First-principles data

## Al<sub>8</sub>HfSc<sub>3</sub> (P3m1, no. 156)
optPBE-vdW results
electronic density of states near the Fermi level (within about 0.4 eV): 0.534 states/eV per atom

## In<sub>3</sub>Zr<sub>5</sub>, (110)-cut slab, about 8 Å thick ({101} on the underlying tetragonal axes), with Sn for the outermost In
PBEsol results
average nearest-neighbor distance: 3.011 angstrom
height difference Δz between the highest and lowest atoms: 5.327 angstrom
distance from a substituted site to the nearest host atom in the film: 3.050 angstrom

## ordered HfSn<sub>0.5</sub>Si<sub>0.5</sub>O<sub>4</sub> (Imm2, no. 44)
TASK results
average electron effective mass: 0.48 m_e

## AlAg<sub>2</sub>ZnBa<sub>4</sub> (Pmm2, no. 25)
PBEsol results
remark: doubtful: the cell and its end members may not have kept one structure
mixing enthalpy with respect to Pmm2 Ba<sub>4</sub>Zn<sub>3</sub>Al and Pmm2 Ba<sub>4</sub>Ag<sub>3</sub>Al: 7.638 meV atom⁻¹

## Pd<sub>13</sub>Fe<sub>3</sub> (Amm2, no. 38)
PBEsol results
electronic density of states near the Fermi level (within about 0.4 eV): 0.977 states/eV per atom
near-E<sub>F</sub> spin polarization: -31.78 %
highest spin magnetic moment among all atomic sites: 3.314 μ_B

## ordered MgSn<sub>0.5</sub>Si<sub>0.5</sub>P<sub>2</sub>(1 0 0) slab (I-4, no. 82), 11.6 Å film
HSE06 results
theoretical E<sub>g</sub> (direct): 1.622 eV

## BaSiSe<sub>3</sub> (C2/m, no. 12)
PBEsol results
remark: doubtful
hole effective mass (harmonic mean over directions): 0.759 m_e

## InTi<sub>3</sub> (Cmcm, no. 63)
r2SCAN results
cell parameter a: 5.902 angstrom
b-axis length: 10.22 angstrom
lattice constant c: 4.774 angstrom
density: 5.958 g/cm^3
average nearest-neighbor distance: 2.929 angstrom
average distance from In to its 12 nearest neighbors: 2.945 angstrom

## NiPd<sub>4</sub>Fe<sub>4</sub>(1 0 0) slab (I4/mmm, no. 139), 8.0 Å film
HSE06 results
remark: doubtful: it includes the strain energy of another functional's geometry
surface energy: 1.57 J/m^2

## InSe<sub>2</sub>, neutral Se vacancy (V<sub>Se</sub>) (next to 3 In) in a sheet, 24-atom cell, In-rich
r2SCAN results
defect formation enthalpy ΔH<sub>f</sub>: 1.27 eV

## AlTiLaGe<sub>2</sub> (I-4m2, no. 119)
PET-OMat-S (machine-learned potential) results
K<sub>0</sub>: 83 GPa

## eulytine (Bi<sub>4</sub>Si<sub>3</sub>O<sub>12</sub>), Co incorporated on the Si sublattice (Co<sub>Si</sub>), 1 in 6
r2SCAN+rVV10 results
total spin moment m<sub>s</sub> of the cell: 5 μ_B
highest spin magnetic moment among all atomic sites: 3.053 μ_B

## YMn2B2 (I4/mmm), (100) surface, 6.9 Å film
mBEEF results
electronic density of states near the Fermi level (within about 0.2 eV): 0.654 states/eV per atom
near-E<sub>F</sub> spin polarization: -36.45 %
highest spin magnetic moment among all atomic sites: 3.424 μ_B

## Rb2MgCl2Br2 (I4/mmm), (001) surface, 8.4 Å film
r2SCAN results
electron affinity χ: 1.07 eV

## BaCaAg2SeTeF2 (Imm2)
optB88-vdW results
remark: doubtful: it includes the strain energy of another functional's geometry
mixing enthalpy with respect to P4mm Ba<sub>2</sub>Ag<sub>2</sub>SeTeF<sub>2</sub> and P4mm Ca<sub>2</sub>Ag<sub>2</sub>SeTeF<sub>2</sub>: 18.17 meV atom⁻¹

## Mg<sub>2</sub>Ba<sub>2</sub>Sb<sub>2</sub>O (P6<sub>3</sub>/mmc, no. 194), neutral Ba vacancy (V<sub>Ba</sub>) (3-fold site), 42-atom cell, from the pure elements
MACE-MPA-0 (machine-learned potential) results
defect formation enthalpy ΔH<sub>f</sub>: 3.24 eV

## NbMo<sub>2</sub>TiSe<sub>8</sub> (Pmm2, no. 25)
r2SCAN+rVV10 results
mean atomic volume: 21.4 Å^3/atom

## Cr<sub>3</sub>VNb<sub>2</sub>W<sub>2</sub>C<sub>6</sub> (Pm, no. 6)
PBEsol results
mean atomic volume: 10.3 Å^3/atom

## Al<sub>2</sub>Ni<sub>4</sub>TiSc (P4/mmm, no. 123), Si incorporated on the Al sublattice (Si<sub>Al</sub>) (14-fold site), 1 in 8
BEEF-vdW results
electronic density of states near the Fermi level (within about 0.4 eV): 0.676 states/eV per atom

## ordered Cs<sub>0.5</sub>Rb<sub>0.5</sub>CdSb<sub>0.5</sub>As<sub>0.5</sub> (Imm2, no. 44)
vdW-DF-cx results
electronic density of states near the Fermi level (within about 0.4 eV): 0.116 states/eV per atom

## LaCoIrGe2 (I-4m2), neutral Ge interstitial, 25-atom cell
PBEsol results
electronic density of states near the Fermi level (within about 0.4 eV): 0.573 states/eV per atom

## La6Ge3I5 (P-1), neutral I vacancy (site 1 of 3), 28-atom cell
PBEsol results
electronic density of states near the Fermi level (within about 0.4 eV): 0.365 states/eV per atom

## spinel V<sub>2</sub>MgO<sub>4</sub>
r2SCAN results
remark: not the ground state
electronic density of states near the Fermi level (within about 0.4 eV): 0.513 states/eV per atom
near-E<sub>F</sub> spin polarization: 99.54 %
highest spin magnetic moment among all atomic sites: 1.647 μ_B
expt.: ordered moment = 0.47 μB (for V, the component along c, at a low temperature, by neutron diffraction, on a single crystal)

## CoAg (P3m1), Pb substituting for Ag (site 1 of 2), 1 in 18
PBEsol results
remark: doubtful
energy of substitution: 1.10 eV